Calculated properties

L12 Ni<sub>3</sub>Fe (Pm-3m), +1.2% (001) biaxial strain by DFT-r2SCAN => volume 11 Å³ per atom [experiment: unstrained Ni3Fe (Pm-3m): volume 11.14 Å³/atom (diffraction)]
triclinic Zn<sub>2</sub>SnSiSbP<sub>3</sub> (P1) by DFT-PBEsol => bulk modulus 72 GPa
orthorhombic SrCaNi<sub>2</sub>C<sub>2</sub> (Fmmm) by BLYP => volume 18 Å³ per atom
monoclinic YLuGe<sub>2</sub>O<sub>7</sub> (C2) by DFT (LDA) => hole mass (harmonic mean over directions) 2.095 m_e
tetragonal cesium calcium chloride (CsCaCl<sub>3</sub>) (P4/mbm) by DFT-HSE06 => calculated smallest direct gap 6.976 eV
monoclinic Ag<sub>3</sub>In<sub>2</sub>GaO<sub>6</sub> (C2/m) by DFT-r2SCAN => energy of formation -1.3 eV per atom
Fe2RuAl3 (P4/mmm) by PBEsol+DMFT => largest lasting moment of a d shell in the paramagnet 0.678 μB, largest instantaneous moment of a d shell 1.782 μB, mass enhancement of the quasiparticles 1.762
cubic PtNiSi (F-43m), at the lattice parameters of PtPdSi by MS-PBEl (remark: doubtful) => density of states within about 0.2 eV of the Fermi level 0.449 states/eV per atom, mean Fermi velocity 6.047 10⁵ m/s, largest spin moment on one atom 0.275 μB
rhombohedral magnesium nitride chloride (Mg<sub>2</sub>NCl) (R-3m) by PET-OMat-S+D3(BJ) (machine-learned potential) => volume 14 Å³ per atom
orthorhombic SrAgSn (Imm2) by DFT-PBEsol => longitudinal speed of sound in a polycrystal 3.664 km/s, transverse speed of sound in a polycrystal 2.108 km/s, elastic Debye temperature 234.9 K
orthorhombic Pt<sub>2</sub>PdSi (Fmmm), at the lattice parameters of Pt<sub>2</sub>PdAl by DFT-PBEsol => calculated band gap 0.0 eV
orthorhombic Cu<sub>2</sub>CdHfS<sub>2</sub>Se<sub>2</sub> (Fmm2) by HISS => calculated band gap 2.6 eV